Calculated properties

Y2Ni6B (space group Fm-3m) | DFT-r2SCAN | cell volume per atom: 13 Å3/atom
SrCdBiF (space group P4/nmm) | r2SCAN+rVV10 | cell volume per atom: 24 Å3/atom
CuBrCl4 (space group C2/c) | r2SCAN+rVV10 | cell volume per atom: 28 Å3/atom
SbOBr (space group C2/m) | r2SCAN+rVV10 | cell volume per atom: 24 Å3/atom
CsLuTe3O8 (space group R-3) | DFT-r2SCAN | cell volume per atom: 17 Å3/atom
SrRuO3 (space group Cmcm) | DFT-r2SCAN | cell volume per atom: 12 Å3/atom [lab value: SrRuO3 (Pnma): volume 12.08 Å³/atom (diffraction)]
KCuPuBr5 (space group C2/c) | r2SCAN+rVV10 | cell volume per atom: 33 Å3/atom
Li(H2Se)(SeH) (space group C2/m) | r2SCAN+rVV10 | cell volume per atom: 19 Å3/atom
ScPd2Pt5 (space group I4/mmm) | DFT-r2SCAN | cell volume per atom: 15 Å3/atom
LaAsS (space group I4/mmm) | DFT-r2SCAN | cell volume per atom: 24 Å3/atom
Pr3Pt4 (space group R-3) | DFT-r2SCAN | cell volume per atom: 23 Å3/atom
Tl4SeCl2 (space group I-42d) | r2SCAN+rVV10 | cell volume per atom: 30 Å3/atom
C8H8Ag2N4O5S (space group P-1) | r2SCAN+rVV10 | cell volume per atom: 10 Å3/atom
Mg14MnFeO16 (space group P4/mmm) | r2SCAN+U | cell volume per atom: 9 Å3/atom
K8AuI4Br3 (space group R-3m) | r2SCAN+rVV10 | cell volume per atom: 39 Å3/atom
Ca2CoC4 (space group Ibam) | DFT-r2SCAN | cell volume per atom: 14 Å3/atom
SnGe2Te3 (space group Immm) | r2SCAN+rVV10 | cell volume per atom: 28 Å3/atom
Ag2RhGa (space group P4/mmm) | DFT-r2SCAN | cell volume per atom: 16 Å3/atom
NaTl2PS4 (space group I-42m) | r2SCAN+rVV10 | cell volume per atom: 25 Å3/atom
Mg3Ni2Ga (space group Fd-3m) | DFT-r2SCAN | cell volume per atom: 15 Å3/atom [lab value: volume 15.80 Å³/atom (293 K, diffraction)]
Ti11Co4Ga9 (space group Cmmm) | DFT-r2SCAN | cell volume per atom: 15 Å3/atom
Y4AlTe3 (space group Cmmm) | r2SCAN+rVV10 | cell volume per atom: 29 Å3/atom
Cr4GeTe8 (space group F-43m) | r2SCAN+rVV10 | cell volume per atom: 28 Å3/atom
BaLa2Ga6 (space group P6/mmm) | DFT-r2SCAN | cell volume per atom: 25 Å3/atom
Ca2BiSb2 (space group P4/mbm) | r2SCAN+rVV10 | cell volume per atom: 30 Å3/atom
CrNb2Se4 (space group C2/m) | DFT-r2SCAN | cell volume per atom: 20 Å3/atom [lab value: volume 19.17 Å³/atom (diffraction)]
Y3Zn (space group Immm) | DFT-r2SCAN | cell volume per atom: 28 Å3/atom
Ti2NbMn (space group P4/mmm) | DFT-r2SCAN | cell volume per atom: 15 Å3/atom
Ti2RuCu (space group P4/mmm) | DFT-r2SCAN | cell volume per atom: 14 Å3/atom
LaBiF6 (space group Amm2) | DFT-r2SCAN | cell volume per atom: 14 Å3/atom
Sc3ZrN3 (space group I-43m) | DFT-r2SCAN | cell volume per atom: 13 Å3/atom
TiCr2B4 (space group Immm) | DFT-r2SCAN | cell volume per atom: 9 Å3/atom